Q: What does DFT (PBEsol) give for MoCu (R-3m)?
A: The density of states within about 0.2 eV of the Fermi level is 0.722 states/eV per atom and the mean Fermi velocity is 5.837 10⁵ m/s.

Task: estimate the DFT (PBE) result for B2 CsCl (+1.5% biaxial strain in the (110) plane, other dimensions held).
Answer: lowest optical phonon at the zone centre (negative if imaginary) 63.90 cm⁻¹ and mean electronic relative permittivity 2.690
When unstrained CsCl (Pm-3m) is measured, the electronic permittivity is 2.6.

Q: What does DFT (PBE) give for KLaSn2O6 (Amm2) (at 4 GPa)?
A: The volume is 13.5 Å³ per atom.

Q: What does DFT (PBEsol) give for MgSiBi2 (P3m1)?
A: The density is 5.880 g/cm³, the mean distance to the nearest neighbour is 2.697 Å, the lattice constant a is 4.499 Å, the lattice constant c is 7.576 Å and the mean distance from the Mg site to its 4 nearest neighbours is 2.816 Å.

Task: estimate the DFT (PBEsol) result for LaAgO3 (Pm-3m).
Answer: formation energy -1.58 eV per atom

Q: What does PET-OMAD-S (machine-learned potential) give for InTe (Immm)?
A: The volume is 29.0 Å³ per atom.
Experimentally, InTe (Fm-3m) has a volume of 29.22 Å³/atom (diffraction).

Task: estimate the optB88-vdW result for CoPd (P-6m2) (remark: doubtful: it includes the strain energy of another functional's geometry).
Answer: formation energy 0.12 eV per atom

Task: estimate the SevenNet-0 (machine-learned potential) result for YAlO3 (Imma) (+1.5% uniaxial strain along [001]).
Answer: energy relative to the unstrained cell 2.206 meV/atom and uniaxial stress, positive in tension 4.523 GPa

Task: estimate the DFT (PBE) result for CaGa2As2 (R-3m).
Answer: formation energy -0.64 eV per atom

Q: What does GFN1-xTB (tight binding) give for beta-Si3N4 (P63/m) (-2.4% uniaxial strain along [1-100])?
A: The volume is 11.2 Å³ per atom.
In the lab, unstrained Si3N4 (P63/m) shows a volume of 10.39 Å³/atom (200 K, diffraction).

Q: What does PET-MAD-S 1.6 (machine-learned potential) give for Cs2Pb2Cl3Br3 (P-4m2)?
A: The volume is 39.3 Å³ per atom.

Task: estimate the GFN1-xTB (tight binding) result for ZrS2 (P2_1/c) (-2.4% biaxial strain in the (001) plane) (remark: doubtful).
Answer: electron effective mass 5.12 electron masses